| Compound | Space group | Case | Functional | Remark | Highest-frequency Γ mode without LO–TO splitting [cm-1] | expt. |
|---|---|---|---|---|---|---|
| GaW2 | I4/mcm, tetragonal | - | DFT-PBEsol | without LO-TO splitting | 340 | - |
| Pb5SSe3Te | I4mm | -2.25% uniaxial strain along [001] | GFN1-xTB (tight binding) | without LO-TO splitting | 273 | - |
| N | C2/c | at 6 GPa | rVV10 | without LO-TO splitting | 2327 | N2 (Pa-3) at ambient pressure: highest zone-centre phonon = 2328 cm⁻¹ (Raman) |
| Pt2TaSSe5 | P3m1, trigonal | +0.8% (0001) biaxial strain | rVV10 | without LO-TO splitting | 298 | - |